At the r2SCAN+rVV10 level, As3 Cs2 P4 Tl1 (Cmc2_1) shows a volume per atom of 31 A^3/atom.

According to r2SCAN meta-GGA, In3 Mg1 N6 Sn1 Y1 (P3) has a volume per atom of 15 A^3/atom.

In experiments on Ba3(AsO4)2 (R-3m), the volume is 15.63 Å³/atom (diffraction). At the HSE06 hybrid DFT level, barium orthoarsenate (R-3m) shows a volume per atom of 16 A^3/atom.

According to r2SCAN+U, BiNi2ScO6 (R3) has a volume per atom of 11 A^3/atom.

At the r2SCAN meta-GGA level, Bi4 O11 Sr1 Ta2 Te1 (Pmc2_1) shows a volume per atom of 16 A^3/atom.

According to r2SCANh, Ca1 Ge1 Li2 Sn1 Te4 (Cm) has a volume per atom of 28 A^3/atom.

According to r2SCAN meta-GGA, Ge2 In1 Na1 Sn3 (C2) has a volume per atom of 30 A^3/atom.

At the r2SCAN meta-GGA level, CsCuTe2S2 (P212121) shows a volume per atom of 32 A^3/atom.

According to r2SCAN meta-GGA, Ta2BeB2 (P4/mbm) has a volume per atom of 11 A^3/atom.

At the HSE06 hybrid DFT level, Au3 Cu3 Se8 Ta2 (C222) shows a volume per atom of 26 A^3/atom.

According to r2SCAN meta-GGA, Nb2 Re1 Ta1 (Fm-3m) has a volume per atom of 17 A^3/atom.

According to r2SCAN+U, Cu1 K2 O6 Os1 (I4/mmm) has a volume per atom of 13 A^3/atom.

According to r2SCAN meta-GGA, In3O3(BO3) (P63/m) has a volume per atom of 13 A^3/atom.

According to r2SCAN meta-GGA, Ag1 Pt2 Zn1 (P4/mmm) has a volume per atom of 15 A^3/atom.

At the r2SCAN0 level, Ca5 Hg7 O12 (C2/c) shows a volume per atom of 17 A^3/atom.

At the r2SCAN meta-GGA level, Be4 Se5 Zn1 (I-4) shows a volume per atom of 18 A^3/atom.

At the r2SCAN+rVV10 level, Ca4SnTe5 (P4/nmm) shows a volume per atom of 32 A^3/atom.

At the r2SCAN+rVV10 level, Cd1 Cu2 P8 (P-1) shows a volume per atom of 18 A^3/atom.

As measured, Pb3O2(SO4) (P21/m) has a volume of 16.23 Å³/atom (diffraction). At the r2SCAN meta-GGA level, dibasic lead sulfate (Pb3O2(SO4)) (P2_1/m) shows a volume per atom of 17 A^3/atom.

According to DFT (PBEsol), Be4 Cu1 Si1 (F-43m) has a volume per atom of 9 A^3/atom.

At the r2SCAN meta-GGA level, Al2CO (I-42d) shows a volume per atom of 11 A^3/atom.

According to DFT (PBEsol), Ca1 In1 Pd2 (Fm-3m) has a volume per atom of 19 A^3/atom.

At the r2SCAN0 level, Lu8 O22 Zr5 (Amm2) shows a volume per atom of 16 A^3/atom.

At the r2SCAN meta-GGA level, Al1 Ba2 Bi1 Se2 Te3 (Cmc2_1) shows a volume per atom of 34 A^3/atom.